Task: estimate the HSEsol result for NbFeSb half-Heusler.
Answer: lattice constant a 5.838 Å
In experiments on it, a = 5.953 Å (polycrystal, X-ray diffraction).

Task: estimate the DFT (r2SCAN) result for CrC6O6 in Pnma.
Answer: lattice constant a 11.640 Å, b-axis lattice constant 11.045 Å and unit cell dimension c 6.290 Å
In the lab, it shows a = 11.474, b = 10.894, c = 6.189 Å (11 K, diffraction, on the paper's own axes).